Within DFT-HSE06, cubic Rb$_{2}$Sn$_{5}$As$_{6}$ (I$\bar{4}$3m) is found to have a computed energy gap of 0.7 eV.
monoclinic KAsS$_{2}$ (Cc) was studied in DD-r2SCANH with spin-orbit coupling, where its computed energy gap equals 3.6 eV.
Within DD-r2SCANH with spin-orbit coupling, orthorhombic ZrSnO$_{4}$ (Pmmm) is found to have a computed energy gap of 4.7 eV.
Within r2SCAN+rVV10, hexagonal ScNb$_{3}$Se$_{6}$ (P6$_{3}$22) is found to have a computed energy gap of 0.3 eV.
Within DFT-PBEsol, cubic Mg$_{3}$Ir$_{4}$Al (Im$\bar{3}$m) is found to have a computed energy gap of 0.0 eV.
BaBe8As2P4 (I-4m2) was studied in r2SCAN+rVV10, where its computed energy gap equals 0.1 eV.
monoclinic KBaPb$_{2}$Hf$_{2}$TiTaS$_{12}$ (Pm) was studied in DFT-HSE06, where its computed energy gap equals 1.2 eV.
Within DFT-r2SCAN, In6HfS8 (Fm-3m) is found to have a computed energy gap of 0.0 eV.
Experiment gives HgIn2Te4 (defect chalcopyrite (uncertain), I-4) a band gap of 0.86 eV (298 K). HgIn2Te4 (P-42m) was studied in DFT-HSE06, where its computed energy gap equals 1.4 eV.
Cd2GeSiP4 (I-4) was studied in HSE06+D3, where its computed energy gap equals 2.0 eV.
orthorhombic VGe (Pnma) was studied in DFT-r2SCAN, where its computed energy gap equals 0.0 eV.
Within DFT-HSE06, monoclinic MgBe$_{2}$S$_{3}$ (Cc) is found to have a computed energy gap of 4.1 eV.
Within DFT-HSE06, triclinic RuNbO$_{5}$ (P$\bar{1}$) is found to have a computed energy gap of 2.0 eV.
cubic CrB$_{4}$O$_{6}$N (F$\bar{4}$3m) was studied in r2SCANh, where its computed energy gap equals 4.4 eV.
AlMoO3 (Cm) was studied in DFT-HSE06, where its computed energy gap equals 2.9 eV.
orthorhombic GeAsSe (Pnna) was studied in HSE06+D3, where its computed energy gap equals 2.0 eV.
Within DFT-r2SCAN, tetragonal Ca$_{4}$LaO$_{5}$ (I4/m) is found to have a computed energy gap of 0.0 eV.
Within DFT-HSE06, beta-HfMo$_{2}$O$_{8}$ (C2/c) is found to have a computed energy gap of 4.4 eV.
cubic Na$_{3}$HTe (Pm$\bar{3}$m) was studied in DFT-HSE06, where its computed energy gap equals 3.5 eV.
orthorhombic GaSbTe (Pnma) was studied in DFT-HSE06, where its computed energy gap equals 1.7 eV.
Within DFT-HSE06, tetragonal ReRu$_{2}$GaGe$_{4}$ (P$\bar{4}$n2) is found to have a computed energy gap of 1.3 eV.
Within r2SCAN+rVV10, Li4CoCuN2 (P6/mmm) is found to have a computed energy gap of 0.0 eV.
CaBi2O4 (P1) was studied in DFT-HSE06, where its computed energy gap equals 4.0 eV.
Within DFT-r2SCAN, monoclinic Ac$_{2}$O$_{2}$(O$_{2}$) (C2/m) is found to have a computed energy gap of 3.7 eV.
tetragonal Sr$_{3}$GeO$_{5}$ (P4/ncc) was studied in DFT-HSE06, where its computed energy gap equals 4.6 eV.
Within DFT-HSE06, trigonal K$_{3}$Lu(AsO$_{4}$)$_{2}$ (P$\bar{3}$m1) is found to have a computed energy gap of 5.8 eV.
Within DFT-r2SCAN, triclinic Mo$_{3}$AlGe$_{3}$Si$_{2}$ (P1) is found to have a computed energy gap of 0.0 eV.
Within DFT-HSE06, tetragonal Mg$_{4}$VS$_{5}$ (I4/m) is found to have a computed energy gap of 3.1 eV.
trigonal MoAsTe$_{2}$ (P$\bar{3}$m1) was studied in HSE06 with spin-orbit coupling, where its computed energy gap equals 1.0 eV.
Within DFT-HSE06, monoclinic Mg$_{6}$Be$_{24}$Se$_{25}$S$_{5}$ (Pm) is found to have a computed energy gap of 2.8 eV.
As measured, Sr4Ta2O9 (cubic) has a band gap of 4.81 eV (powder). Within DFT-HSE06, trigonal Sr$_{4}$Ta$_{2}$O$_{9}$ (P$\bar{3}$c1) is found to have a computed energy gap of 5.8 eV.
Experimentally, TiSnO3 (R-3) has a band gap of 1.82 eV (powder, diffuse reflectance). Within DFT-HSE06, rhombohedral TiSnO$_{3}$ (R3m) is found to have a computed energy gap of 2.7 eV.